## cesium bromide (space group #216)
PBE0 results
calculated smallest direct gap: 6.091 eV
experiment: CsBr (Pm-3m): band gap 7.3 eV

## W3MoS8 (space group Imm2), +2% biaxial strain in the (010) plane
GFN1-xTB (tight binding) results
calculated smallest direct gap: 1.345 eV
experiment: Mo0.25W0.75S2 (alloy, P63/mmc): band gap 2.27 eV (1 layer, 300 K, scanning tunnelling spectroscopy)

## ScInN2 (space group Cm)
PBEsol results
calculated smallest direct gap: 0.886 eV

## Ba3SnS5 (space group I4/mcm)
r2SCAN+D3(BJ) results
calculated smallest direct gap: 2.031 eV

## ZrPtS2Se2 (space group #6), cell parameters taken from TiPtS2Se2
HSEsol results
calculated smallest direct gap: 1.091 eV

## GaScO3 (space group #160)
RPBE results
calculated smallest direct gap: 1.862 eV

## As5P3O12 (space group #1)
HSE06@PBE results
calculated smallest direct gap: 4.451 eV

## MgCdZn4O6 (space group Cm), +5.4% shear strain between [001] and [010]
HSE06@PBE results
calculated smallest direct gap: 2.470 eV

## lonsdaleite (carbon)
r²SCAN results
calculated smallest direct gap: 5.190 eV
experiment: C (diamond, Fd-3m): smallest direct gap 7.02 eV (single crystal, 295 K, type IIb, optical)

## Cd3Hg3S3TeSe2 (space group P31m)
HSE06 results
calculated smallest direct gap: 0.605 eV

## SiGe (space group P3m1)
GW (G0W0 from PBE) results
calculated smallest direct gap: 1.458 eV

## ZrS2 (space group P42/nmc)
HSE06 results
calculated smallest direct gap: 1.683 eV

## cubic strontium titanate (space group #221), (001)-plane biaxial strain: -4.5%
GW (G0W0 from PBE) results
calculated smallest direct gap: 3.691 eV
experiment: unstrained SrTiO3 (Pm-3m): smallest direct gap 3.85 eV (spectroscopic ellipsometry at room temperature)

## Sc3TaO7 (space group #20), (001)-plane biaxial strain: +2%
PBE results
calculated smallest direct gap: 3.428 eV

## CdTeMoO6 (space group #113), (001)-plane biaxial strain: -1.2%
HSE06@PBE results
calculated smallest direct gap: 4.649 eV
experiment: unstrained CdTeMoO6 (tetragonal, P-421m): band gap 3.59 eV

## hexagonal cadmium telluride, (0001)-plane biaxial strain: -0.5%
PBE0@PBE results
calculated smallest direct gap: 2.202 eV
experiment: CdTe (P63mc): band gap 1.47 eV (film, UV-Vis absorption)

## h-BN (space group P63/mmc), at 3 GPa
HSE06 results
calculated smallest direct gap: 4.544 eV
experiment: BN (hexagonal layered, P63/mmc): smallest direct gap 6.36 eV (film, 300 K, photocurrent excitation spectroscopy)

## Al4PAs3 (space group #25)
PBE0@PBE results
calculated smallest direct gap: 2.721 eV

## tetragonal BaTiO3 (space group P4mm), +2.4% biaxial strain in the (110) plane
GW (G0W0 from PBEsol) results
calculated smallest direct gap: 3.859 eV
experiment: unstrained BaTiO3 (tetragonal, P4mm): smallest direct gap 3.05 eV (single crystal, 298 K, from k^2 extrapolation, optical absorption edge)

## bismuth selenide, atomically thin sheet
HSE06@PBE results
calculated smallest direct gap: 1.745 eV

## SrSnTi2O6 (space group #99)
HSE03 results
calculated smallest direct gap: 3.127 eV

## InB2P3 (space group R3), -1% biaxial strain in the (11-20) plane
PBE+D3 results
calculated smallest direct gap: 0.769 eV

## K4SrSe2F2 (space group #123), uniaxially strained by +2.4% along [001], zero transverse strain
PBE0@PBE results
calculated smallest direct gap: 2.983 eV

## cubic VFeSb
PBEsol results
calculated smallest direct gap: 0.976 eV